DFT results

In experiments on SrTiO3 (Pm-3m), the formation enthalpy is -1684 kJ/mol (cubic). We ran SevenNet-0 (machine-learned potential) on cubic SrTiO3 in Pm-3m and found that its formation energy is -3.18 eV per atom.

We ran LDA on KYCu2O4 in Amm2 and found that its formation energy is -1.75 eV per atom.

We ran r²SCAN on ScY2Al3N6 in P3m1 and found that its formation energy is -1.51 eV per atom.

When Co2Te3 in R-3 is calculated with PBE+D2, the formation energy is -0.09 eV per atom.

We ran GGA-PBEsol on ordered LiCl0.5I0.5 in P3m1 and found that its formation energy is -1.58 eV per atom.

When AgAuTe in Cmcm is calculated with SevenNet-0 (machine-learned potential), the formation energy is -0.02 eV per atom.

When MgZn2 (P63/mmc) is measured, the formation enthalpy is -32.7 kJ/mol (298 K, tin solution calorimetry). We ran GGA-PBE on MgZn2 in C2/m and found that its formation energy is -0.04 eV per atom.

When IrRu3O8 in Cmmm is calculated with SCAN (remark: doubtful: it includes the strain energy of another functional's geometry), the formation energy is -1.16 eV per atom.

When FeCo2Pt in Pmmm is calculated with PET-OMat-S (machine-learned potential), the formation energy is -0.05 eV per atom.

We ran revTPSS on SnWO5 in Pmc21 (remark: doubtful: it includes the strain energy of another functional's geometry) and found that its formation energy is -1.58 eV per atom.

We ran r²SCAN on Cd3SeTe2 in Imm2 and found that its formation energy is -0.62 eV per atom.

When W4CoNi in R-3m is calculated with PET-OMat-S (machine-learned potential), the formation energy is 0.72 eV per atom.

We ran GGA-PBE on Hf2CoRu3Si4 in C222 and found that its formation energy is -0.72 eV per atom.

When AlMoCo4 in F-43m is calculated with GGA-PBEsol, the formation energy is -0.09 eV per atom.

We ran MACE-MPA-0 (machine-learned potential) on GaGeSbSe4 in I-4m2 and found that its formation energy is -0.22 eV per atom.

When Cu2PbGeSe4 in I-4 is calculated with PET-OMat-S+D3(BJ) (machine-learned potential), the formation energy is -0.15 eV per atom.

We ran GGA-PBEsol on ordered Ta0.5Nb0.5Sb in P1 (P1 atomic arrangement with 56% mixed pairs) and found that its formation energy is -0.11 eV per atom.

We ran SevenNet-l3i5 (machine-learned potential) on InGa2Al3Sb6 in Cm and found that its formation energy is -0.15 eV per atom.

When ordered Cd0.75Zn0.25S in P3m1 is calculated with r²SCAN, the formation energy is -0.82 eV per atom.

We ran MACE-MPA-0 (machine-learned potential) on Ba2Zr2Se3Te3 in P-6m2 and found that its formation energy is -1.39 eV per atom.

We ran WC on Ca2ScVO6 in I4/m (remark: doubtful: it includes the strain energy of another functional's geometry) and found that its formation energy is -3.05 eV per atom.

Experiment gives ZrSi (Pnma) a formation enthalpy of -37 kcal/mol (FeB type, 298 K). We ran GGA-PBEsol on alpha-zirconium monosilicide and found that its formation energy is -1.03 eV per atom.

Experiment gives CoO (Fm-3m) a formation enthalpy of -239.3 kJ/mol, or -1.24 eV/atom (cubic, 298 K). We ran MS2 on cubic cobalt(II) oxide in Fm-3m (remark: not the ground state; doubtful: it includes the strain energy of another functional's geometry) and found that its formation energy is -0.73 eV per atom.

When Fe2MnNi2 in R-3m is calculated with MACE-MPA-0 (machine-learned potential), the formation energy is 0.04 eV per atom.